Lattice constant c: calculated and measured

### CoZrF6 (R-3)
| source | value | notes |
|---|---|---|
| PBEsol | 13.81 Å | calculated |
| lab | 13.982 Å | diffraction |
| lab | 13.96 Å | LiSbF6 type, low-temperature form, at or below 273 K |

### MnBi (P63/mmc)
| source | value | notes |
|---|---|---|
| LDA | 5.502 Å | calculated |
| PBE | 5.731 Å | calculated |
| PBEsol | 5.631 Å | calculated |
| lab | 6.1 Å | NiAs type |
| lab | 6.12 Å | NiAs type |

### LaMnSi (P4/nmm)
| source | value | notes |
|---|---|---|
| PBEsol | 7.452 Å | calculated |
| PBE | 7.802 Å | calculated |
| lab | 7.388 Å | - |

### LaOF (P4/nmm)
| source | value | notes |
|---|---|---|
| PBEsol | 6.376 Å | calculated |
| lab | 5.837 Å | tetragonal, powder, phase in 20% SrO/LaF3 catalyst, XRD |

### Sr3Fe2O5Cl2 (I4/mmm)
| source | value | notes |
|---|---|---|
| PBE+D3(BJ) | 23.83 Å | calculated |
| lab | 23.799 Å | powder XRD |
| lab | 23.786 Å | diffraction |
| lab | 23.69 Å | diffraction |

### Pb3Zn3V2TeO14 (P321)
| source | value | notes |
|---|---|---|
| r2SCAN | 5.19 Å | calculated |
| lab | 5.186 Å | trigonal, X-ray diffraction |

### Sr3Sc2Ag2O5Se2 (I4/mmm)
| source | value | notes |
|---|---|---|
| r2SCAN | 28 Å | calculated |
| lab | 27.808 Å | powder XRD |

### CaCrF4 (I4/mcm)
| source | value | notes |
|---|---|---|
| r2SCAN | 10.6 Å | calculated |
| lab | 10.62 Å | KBrF4 type |

### UCoGa5 (P4/mmm)
| source | value | notes |
|---|---|---|
| PBEsol | 6.593 Å | calculated |
| r2SCAN | 6.628 Å | calculated |
| lab | 6.728 Å | HoCoGa5 type, diffraction |

### epsilon-NbN (P63/mmc)
| source | value | notes |
|---|---|---|
| r2SCAN | 11.18 Å | calculated |
| lab | 11.25 Å | ε (NbN I), hexagonal, X-ray powder diffraction |
| lab | 11.271 Å | B_i |

### GdRuSi (P4/nmm)
| source | value | notes |
|---|---|---|
| PBEsol | 6.578 Å | calculated |
| lab | 6.602 Å | CeFeSi type, 298 K, X-ray powder diffraction |
| lab | 6.586 Å | CeFeSi type |

### Li2TeO4 (P4122)
| source | value | notes |
|---|---|---|
| PBEsol | 8.335 Å | calculated |
| lab | 8.29 Å | diffraction |